DFT results

In experiments on ScIr3B (Pm-3m), the volume is 12.79 Å³/atom (diffraction).
Task: estimate the r²SCAN result for ScIr3B (space group Pm-3m).
Answer: atomic volume 14.0 A^3/atom

Task: estimate the Boltzmann equation in r2SCAN+U result for NiCu2O3 (space group #59).
Answer: mean fractional phonon linewidth ⟨Γ/ω⟩ at T = 300 K from r²SCAN+U 1.6 %

Q: What does r2SCAN+U with independent particles and r2SCAN+U's gap, where absorption reaches 1 per μm give for CuI2O6 (space group #4)?
A: The photon energy at which the absorption coefficient reaches 1 μm⁻¹ is 2.31 eV.

Task: estimate the r²SCAN result for Fe3MnNb2 (space group #194).
Answer: shear modulus 90 GPa and modulus of elasticity 229 GPa